YScInN3 (space group Imm2), -1.6% biaxial strain in the (001) plane by PBEsol -> mean atomic volume 12.4 Å3/atom
Mg2SnGeO6 (space group R3), +1% biaxial strain in the (11-20) plane by PBE (remark: doubtful) -> directionally averaged hole effective mass (harmonic mean) 2.019 m₀
Al3Ni2 (space group R-3m) by PBE -> computed band gap Eg 0.00 eV
Sn3PtS8 (space group P-3m1), on the lattice of Sn3PtSe8 by rVV10 -> bulk modulus 11 GPa
MgAl2ZrO6 (space group R32), at 4.5 GPa by HSE06@PBE -> computed smallest valence-to-conduction band gap at the same k-point 5.672 eV
alpha-GeTe (space group R3m), +1% biaxial strain in the (0001) plane by PBEsol -> mean atomic volume 26.3 Å3/atom [observed: unstrained GeTe (Fm-3m): volume 27.27 Å³/atom (diffraction)]
NbW3 (space group R-3m) by MS2 -> D(E) averaged from about 0.4 eV below to about 0.4 eV above EF 1.040 states/eV per atom
W2MoGeSi5 (space group Cm), +1.5% biaxial strain in the (001) plane by LDA (remark: doubtful) -> D(E) averaged from about 0.2 eV below to about 0.2 eV above EF 0.114 states/eV per atom
InBiPBr, free-standing 2D crystal, +2% biaxial strain in its plane by LDA -> strain energy 5.479 meV per atom, mean normal membrane stress (tension positive) 1.237 N/m
calcite-type magnesium carbonate, +3% biaxial strain in the (11-20) plane by r2SCAN+rVV10 -> electron band mass 1.10 m₀
ordered Ge0.75Si0.25 (space group P-4m2) by LDA -> elastic Debye temperature θD 402.9 K
SnSi3CGe3 (space group Pmm2), -3.6% biaxial strain in the (001) plane, other dimensions held by r2SCAN -> D(E) averaged from about 0.2 eV below to about 0.2 eV above EF 0.113 states/eV per atom, direction-averaged in-plane stress σip (positive for tension) -8.613 GPa